Volume: calculated and measured

RbBF4 (Pnma). Measurements give 15.61 Å³/atom (diffraction). Calculations give 14.53 Å³/atom with r²SCAN+rVV10 and 15.13 Å³/atom with r2SCAN.

C4H7NO6P2S2 (P-1). Measurements give 10.68 Å³/atom (193 K, diffraction). Calculations give 10.53 Å³/atom with r²SCAN+rVV10.

Rb2P3 (Fmmm). Measurements give 31.77 Å³/atom (diffraction). Calculations give 32.16 Å³/atom with r2SCAN, 31.17 Å³/atom with r²SCAN+rVV10 and 33.13 Å³/atom with PBE.

C7H11NO4S (P-1). In the lab it is 9.32 Å³/atom (296 K, diffraction). Calculations give 8.81 Å³/atom with r²SCAN+rVV10.